When Sn2PbSi (space group Pmm2) (+0.75% biaxial strain in the (001) plane) is calculated with DFT (LDA) (remark: doubtful), the average DOS within approximately ±0.2 eV of the Fermi level is 0.057 states/eV per atom.
We ran DFT-PBE on Sn2ZrTiO6 (space group P4mm) and found that its theoretical density is 5.472 g/cm³, its mean NN distance is 2.008 angstrom, its a-axis lattice constant is 5.576 angstrom, its unit-cell parameter c is 4.611 angstrom and its average nearest-neighbor distance at the 4-coordinate Sn site is 2.410 angstrom.
We ran DFT-HSE06 on beta-cristobalite SiO2 (space group No. 227) (+2% biaxial strain in (110), no Poisson relaxation) and found that its calculated band gap Eg is 6.89 eV. In the lab, unstrained SiO2 (phase not stated) shows a band gap of 9.0 eV (indirect).
When MoRe2O9 (space group No. 123) is calculated with WC (remark: doubtful: it includes the strain energy of another functional's geometry), the ΔEf is -1.80 eV atom⁻¹.
We ran DFT-PBE on Mo (space group No. 225) (remark: doubtful: the cell is unstable against strain in DFT) and found that its second-order elastic constant C11 is 115.0 GPa, its second-order elastic constant C12 is 300.0 GPa and its second-order elastic constant C44 is -4.41 GPa.
We ran DFT-PBEsol on CsSnI2Br perovskite (space group No. 123) (ε_[100] = -1.5%, uniaxial) and found that its minimum optical phonon frequency ω_min at the Γ point (imaginary modes negative) is -104.1 cm⁻¹.
We ran PBE+U on Pb2MgS2Se (space group No. 156) and found that its average volume per atom is 24.8 Å³/atom.
When SnS2 (space group No. 227) (+0.5% isotropic strain within the (001) plane) is calculated with DFT-PBEsol, the calculated band gap Eg is 0.94 eV. In experiments on unstrained SnS2 (2H polytype, hexagonal layered, P-3m1), the band gap is 2.25 eV (single crystal, 300 K, FTIR optical absorption).
When CdMnTe2 (space group No. 65) (-1% isotropic strain within the (100) plane) is calculated with PBE+rVV10L+U, the maximum atom-resolved spin moment is 4.518 μ_B.
When ordered Hf0.5Ti0.5O2 (space group No. 115) is calculated with DFT (LDA), the calculated min. direct gap is 2.372 eV.
When In2AlGaAs4 (space group No. 6) (ε_[100] = +0.5%, uniaxial) is calculated with SevenNet-l3i5 (machine-learned potential), the strain energy per atom is 0.139 meV/atom and the stress along the uniaxial loading direction (positive for tension) is 0.340 GPa.
We ran DFT-r2SCAN on Ba3Ti2SnO9 (space group No. 35) (ε_[010] = +2.4%, uniaxial) and found that its a-axis lattice constant is 5.679 angstrom, its unit-cell parameter b is 17.50 angstrom, its unit-cell parameter c is 4.083 angstrom, its theoretical density is 6.304 g/cm³, its mean NN distance is 2.128 angstrom and its min. O–1NN distance is 1.838 angstrom.
We ran PBE+D3(BJ) on Sn2S3Se (space group P3m1) and found that its second-order elastic constant C33 is 30.54 GPa and its second-order elastic constant C44 is 11.11 GPa.
We ran DFT-r2SCAN on karrooite (MgTi2O5) (space group No. 63) (+2% isotropic strain within the (100) plane) (remark: doubtful) and found that its hole effective mass mh* harmonically averaged over directions is 2.963 m_e.
When Mo3B (space group No. 63) is calculated with MACE-MPA-0 (machine-learned potential), the ΔEf is -0.20 eV atom⁻¹.
We ran DFT (LDA) on PtAgCuAl (space group No. 47) (-1% isotropic strain within the (001) plane) and found that its average volume per atom is 13.7 Å³/atom.